Simulation summary

| Formula | Space group | System | Method | Remark | Result | lab value |
|---|---|---|---|---|---|---|
| ordered Mg$_{0.75}$Zn$_{0.25}$O | Pm-3m | pressure: 10 GPa | rigid-ion Morse (force field) | - | volume 8.9 Å³/atom | - |
| rutile IrO$_{2}$ | - | -2% [001] uniaxial strain | LDA | - | N(E) within ~0.2 eV of E$_{F}$ 0.447 states/eV per atom; strain energy 6.879 meV atom⁻¹; tension-positive uniaxial stress -10.92 GPa | - |
| hcp Co | - | (0001) biaxial strain, ε = +1.2% | r2SCAN | doubtful | average Fermi velocity 3.565 10⁵ m/s | - |
| GaAlBP$_{3}$ | P3m1 | - | PBEsol0 | - | calculated smallest direct gap 2.238 eV | - |
| HfTi$_{2}$SiO$_{8}$ | Pmmm | pressure: 7.5 GPa | PET-OMat-S (machine-learned potential) | - | volume 10.3 Å³/atom | - |
| ordered Cd$_{0.5}$Zn$_{0.5}$O | P3m1 | - | WC | without LO-TO splitting | highest optical phonon frequency at Γ 555 cm⁻¹ | - |
| NaLiNb$_{2}$O$_{6}$ | R3 | pressure: 6 GPa | PBE0@PBE | - | calculated E$_{g}$ 5.84 eV | - |
| MnFePt2Ni4 | C2/m | +0.75% uniaxial strain along [001] | PBEsol | - | N(E) within ~0.2 eV of E$_{F}$ 0.736 states/eV per atom; degree of spin polarisation around E$_{F}$ -39.24 %; largest on-site spin moment 3.403 μB | - |
| spinel ZnCr$_{2}$Se$_{4}$ | - | - | SevenNet-0 (machine-learned potential) | - | volume 21.3 Å³/atom | - |
| InCrO3 | Pna21 | spins ferromagnetic | PBE+U | - | largest on-site spin moment 2.995 μB | InCrO3 (Pnma): ordered moment = 2.5 μB (for Cr, at 1.5 K, by neutron diffraction, on a polycrystal) |
| Al$_{3}$PAs$_{2}$ | Imm2 | - | PET-OMat-S (machine-learned potential) | without LO-TO splitting | highest optical phonon frequency at Γ 409 cm⁻¹ | - |
| LiRuZn2 | Fm-3m | on the lattice of ScRuZn2 | PBE | - | ⟨d$_{NN}$⟩ 2.722 Å; avg. NN distance at the Li site (8 neighbors) 2.722 Å | - |